| crystal | symmetry | measured | theory | remark | volume [Å³/atom] |
|---|---|---|---|---|---|
| ordered RbKAgAs₀.₂₅P₀.₇₅ | Cm, no. 8 | - | r²SCAN | - | 30.1 |
| Cu12InGaSn2 | P-6m2 | - | PBEsol | - | 13.4 |
| CoPt₄Cu₅ | P1̄, no. 2 | - | r²SCAN | - | 13.2 |
| ordered CdSi₀.₇₅Ge₀.₂₅PAs | P1, no. 1 | - | r²SCAN | - | 22.9 |
| MgZrO3 | I4/mcm | - | PBEsol | - | 12.4 |
| ordered BePbP₀.₅As₁.₅ | C2, no. 5 | - | HSE06 | - | 22.4 |
| CsTiTeSe | Cc, no. 9 | - | SevenNet-0 (machine-learned potential) | - | 40.3 |
| Co₅NiAl₆ | Immm, no. 71 | - | HSE06 | doubtful | 11.7 |
| Pt5Sn | C2/m | - | r²SCAN | - | 16.0 |
| Ag3PSe4 | Pmn21 | - | r²SCAN | - | 24.3 |
| ZrAu3 | Pmmn | - | r²SCAN | - | 18.3 |
| AgCu₂PS₄ | Pmn2₁, no. 31 | - | r²SCAN | - | 18.4 |
| La₆Te₃SeS₂ | C2/m, no. 12 | - | PBEsol | - | 28.9 |
| Ag3LaGa2O6 | C2/m | - | HSE06 | - | 14.0 |
| Ag3VS3Se | R3m | - | PET-OMAD-S+D3(BJ) (machine-learned potential) | - | 24.1 |
| KNi₂Te₂ | Fmmm, no. 69 | - | r²SCAN | - | 23.9 |
| Zr4GaSi | I422 | - | HISS | - | 19.8 |
| Ba₃MoO₆ | R3̄, no. 148 | - | PBEsol | - | 17.9 |
| Ta₆Ru₅Rh | C2/m, no. 12 | - | PET-OMat-S (machine-learned potential) | - | 16.0 |
| stillwellite-type PbBPO₅ | - | volume = 11.55 Å³/atom (diffraction) | HSE06 | - | 12.0 |
| SrMg2Ag4 | I4/mmm | - | PBEsol | - | 20.6 |
| Y3PtIn5 | P-62m | - | PBEsol | - | 23.3 |
| orthorhombic LaInO₃ | - | volume = 13.97 Å³/atom (295 K, diffraction) | MACE-MPA-0 (machine-learned potential) | - | 14.4 |
| Ti2WRh | P4/mmm | - | r²SCAN+rVV10 | - | 15.1 |